Comparing methods with experiment: lattice constant a

### Be3Ti (R-3m)
| source | value | notes |
|---|---|---|
| DFT (PBEsol) | 4.444 Å | calculated |
| expt. | 4.49 Å | NbBe3 type |

### ZnSb2O6 (P-31m)
| source | value | notes |
|---|---|---|
| DFT (PBEsol) | 5.204 Å | calculated |
| expt. | 5.114 Å | powder XRD |

### MnCN2 (R-3m)
| source | value | notes |
|---|---|---|
| r2SCAN meta-GGA | 3.324 Å | calculated |
| expt. | 3.358 Å | 293 K, X-ray diffraction |

### C24H20Si (P-421c)
| source | value | notes |
|---|---|---|
| HSE06+D3 | 11.47 Å | calculated |
| expt. | 11.448 Å | 293 K, diffraction |

### EuNi2As2 (I4/mmm)
| source | value | notes |
|---|---|---|
| DFT (PBE) | 4.109 Å | calculated |
| expt. | 4.114 Å | tetragonal ThCr2Si2-type, single crystal, 300 K, diffraction |
| expt. | 4.101 Å | tetragonal ThCr2Si2 type, single crystal, 2 K, single-crystal neutron diffraction |

### Sr3Fe2O4Cl2 (I4/mmm)
| source | value | notes |
|---|---|---|
| r2SCAN meta-GGA | 4.003 Å | calculated |
| expt. | 4.01 Å | - |

### NaMoTl2F6 (Fm-3m)
| source | value | notes |
|---|---|---|
| DFT (PBEsol) | 8.584 Å | calculated |
| HSE06 hybrid DFT | 8.711 Å | calculated |
| r2SCAN meta-GGA | 8.601 Å | calculated |
| expt. | 8.64 Å | powder, X-ray diffraction |

### LaCrO3 (R-3c)
| source | value | notes |
|---|---|---|
| DFT (PBE) | 5.558 Å | calculated |
| DFT (PBEsol) | 5.478 Å | calculated |
| r2SCAN meta-GGA | 5.534 Å | calculated |
| expt. | 5.53 Å | diffraction |